In2GaAsPSb (Cm, #8) was studied in SOGGA, where its heat of formation equals -0.12 eV per atom. Ba3Sr (Cmmm, #65) was studied in HISS (remark: without LO-TO splitting), where its highest optical phonon frequency at Γ equals 80 cm⁻¹. MgZnTe2 (P-4m2, #115) (+2.4% uniaxial strain along [001], other dimensions held) was studied in DD-r2SCANH, where its calculated minimum direct band gap equals 2.746 eV. LiIrTe2 (P-3m1, #164) was studied in DFT-LDA, where its average volume per atom equals 20.8 Å³/atom. Sr2MnO3 (Immm, #71) (+1% uniaxial strain along [010]) was studied in GGA-PBEsol, where its average volume per atom equals 14.3 Å³/atom. Zr4Te3Se (I4mm) was studied in SevenNet-l3i5 (machine-learned potential), where its shear sound speed (polycrystalline) equals 1.735 km s⁻¹ and its Debye temperature (elastic) equals 192.8 K. Within vdW-DF3-opt1, BaRu2GeAs (I4mm, #107) is found to have an average volume per atom of 20.6 Å³/atom. Within HSE, NaLiSrBr4 (Cm, #8) (at 3 GPa) is found to have a min. optical phonon freq. at Γ (imag. as negative) of 34.25 cm⁻¹. Within HSE06+D3(BJ), InAl2Te3 (C2/m, #12) is found to have a bulk modulus B of 28 GPa. La2Co4Bi3As (Amm2, #38) was studied in BLYP, where its electronic density of states near the Fermi level (within about 0.2 eV) equals 0.896 states/eV per atom, its electron spin polarization in an energy window around EF equals -36.93 % and its largest on-site spin moment equals 0.940 μ_B. Within WC, K2LiYI6 (R3) is found to have a harmonic average of the effective mass of holes over crystal directions of 1.786 m0. Experiment gives unstrained C (Fd-3m) an electronic permittivity of 5.7. Experiment gives unstrained C (diamond, Fd-3m) a refractive index of 2.4172 (yellow light). Within r²SCAN, C (Fd-3m) (+3.38% shear strain between [001] and [110]) is found to have a min. optical phonon freq. at Γ (imag. as negative) of 1277 cm⁻¹, an average high-frequency dielectric constant of 5.800 and a zero-frequency electronic refractive index (directional average) of 2.408. Zr6CuIn (Pm-3) was studied in WC, where its electronic density of states near the Fermi level (within about 0.2 eV) equals 0.927 states/eV per atom. Within DSH, AsSeCl (P3m1, #156) (at 3 GPa) is found to have a calculated electronic band gap of 1.61 eV. In4GeS3 (I4/mmm, #139) was studied in r²SCAN, where its unit cell dimension a equals 5.620 angstrom, its length of lattice vector c equals 11.21 angstrom, its mass density equals 5.892 g/cc and its average distance from each atom to its closest neighbor equals 2.792 angstrom. Hf2ZrVN4 (P4mm) (on the lattice of Hf2ZrTiN4) was studied in HSE, where its electronic density of states near the Fermi level (within about 0.2 eV) equals 0.186 states/eV per atom, its electron spin polarization in an energy window around EF equals -0.09 % and its largest on-site spin moment equals 2.085 μ_B.